{"compound": "trigonal barium disilicide", "system": "+1.2% uniaxial strain along [0001]", "method": "r²SCAN", "cell volume per atom [Å³/atom]": 26, "experiment": "unstrained BaSi2 (P-3m1): volume = 25.20 Å³/atom (diffraction)"}
{"compound": "Ge₅Si₃", "space_group": "Pm, No. 6", "method": "MACE-MPA-0 (machine-learned potential)", "cell volume per atom [Å³/atom]": 22}
{"compound": "GaAlBP3", "space_group": "P3m1", "system": "-0.75% biaxial strain in the (0001) plane", "method": "GW (G0W0 from HSE06)", "calculated E_gap [eV]": 1.8}
{"compound": "Co₅Pt", "space_group": "Cmmm, No. 65", "method": "PET-OMat-S (machine-learned potential)", "ΔEf [eV per atom]": 0.0}
{"compound": "SbRh₃", "space_group": "Pm3̄m, No. 221", "method": "LDA", "calculated E_gap [eV]": 0.0}
{"compound": "In₃GaP₃As", "space_group": "Amm2, No. 38", "method": "HSE", "lowest zone-centre optic mode frequency (negative when imaginary) [1/cm]": 56.27}
{"compound": "NiGaSn", "space_group": "F4̄3m, No. 216", "method": "HSE", "remark": "doubtful: it includes the strain energy of another functional's geometry", "ΔEf [eV per atom]": -0.3}
{"compound": "YPtP₂", "space_group": "I4̄m2, No. 119", "method": "GGA-PBEsol", "C13 [GPa]": 107.0, "C33 [GPa]": 256.6, "C44 [GPa]": 94.25, "Drude plasma energy ħω_p averaged over directions [eV]": 4.592, "bare in-plane plasma frequency ωp,ab [eV]": 4.536, "Drude plasma frequency for light polarized along c [eV]": 4.701}
{"compound": "potassium cyanide (KCN)", "space_group": "Pmmn, No. 59", "system": "+4.5% shear strain between [001] and [100]", "method": "LDA", "strain-induced change in total energy [meV atom⁻¹]": 0.510, "shear stress component [GPa]": 0.206}
{"compound": "Pb₃SnSe₃Te", "space_group": "R3m, No. 160", "system": "-3% biaxial strain in the (0001) plane, other dimensions held", "method": "r2SCAN+rVV10", "strain-induced change in total energy [meV atom⁻¹]": 20.57, "mean biaxial stress (tension positive) [GPa]": -3.896}
{"compound": "La₂Rh", "space_group": "R3̄m, No. 166", "method": "HSE", "remark": "doubtful: it includes the strain energy of another functional's geometry", "ΔEf [eV per atom]": -0.7}
{"compound": "Li₅HF₄", "space_group": "R3̄m, No. 166", "system": "+1% biaxial strain in the (0001) plane", "method": "RS-DDH", "calculated Eg^dir [eV]": 9.292}
{"compound": "Ga3P2As", "space_group": "Imm2", "method": "MS0", "cell volume per atom [Å³/atom]": 21}
{"compound": "V₅Ge", "space_group": "Cmmm, No. 65", "method": "TPSS", "electronic density of states near the Fermi level (within about 0.2 eV) [states/eV per atom]": 0.922}
{"compound": "LuInGa", "space_group": "P6̄m2, No. 187", "method": "GGA-PBEsol", "cell volume per atom [Å³/atom]": 21}
{"compound": "IrSn", "space_group": "Cmcm, No. 63", "method": "GGA-PBEsol", "electronic density of states near the Fermi level (within about 0.4 eV) [states/eV per atom]": 0.451, "maximum zone-centre phonon frequency ω_max of the modelled cell [1/cm]": 206.5}
{"compound": "GaAl₂P₂As", "space_group": "I4̄m2, No. 119", "system": "+4.5% biaxial strain in the (001) plane, other dimensions held", "method": "GFN1-xTB (tight binding)", "strain-induced change in total energy [meV atom⁻¹]": 36.83, "mean biaxial stress (tension positive) [GPa]": 5.440}
{"compound": "BaLuPd₂Ga₂", "space_group": "P3̄m1, No. 164", "method": "GGA-PBEsol", "C33 [GPa]": 74.44, "C44 [GPa]": 11.45, "Drude plasma energy ħω_p averaged over directions [eV]": 4.266, "bare in-plane plasma frequency ωp,ab [eV]": 4.816, "(ρλ)_avg over directions [10⁻¹⁶ Ω m²]": 14.30, "resistivity–mean free path product in the basal plane [10⁻¹⁶ Ω m²]": 11.87}
{"compound": "TaNbC₂", "space_group": "Pmmn, No. 59", "method": "PBEsol+DMFT", "maximum dynamically screened moment of a d shell in the paramagnetic state [Bohr magnetons]": 0.039, "maximum instantaneous local moment of a d shell [Bohr magnetons]": 1.655, "quasi-particle mass in units of the bare band mass": 1.034}
{"compound": "In₄GaAl₃As₈", "space_group": "P4̄m2, No. 115", "method": "HSE", "calculated Eg^dir [eV]": 1.256}
{"compound": "CsRbS", "space_group": "P4₂/mmc, No. 131", "method": "GAM", "remark": "without LO-TO splitting", "maximum zone-center phonon frequency (no LO-TO splitting) [1/cm]": 165}
{"compound": "Mg2GeSiP4", "space_group": "I-4", "method": "GGA-PBEsol", "calculated E_gap [eV]": 1.3}
{"compound": "CaPdN", "space_group": "P42/mmc", "method": "r²SCAN", "electronic density of states near the Fermi level (within about 0.2 eV) [states/eV per atom]": 0.428, "Drude plasma energy ħω_p averaged over directions [eV]": 4.407, "bare in-plane plasma frequency ωp,ab [eV]": 5.336, "(ρλ)_avg over directions [10⁻¹⁶ Ω m²]": 13.99, "resistivity–mean free path product in the basal plane [10⁻¹⁶ Ω m²]": 9.505}
{"compound": "Cd₅S₃Se₂", "space_group": "I4̄m2, No. 119", "method": "GGA-PBEsol", "remark": "without LO-TO splitting", "maximum zone-center phonon frequency (no LO-TO splitting) [1/cm]": 278}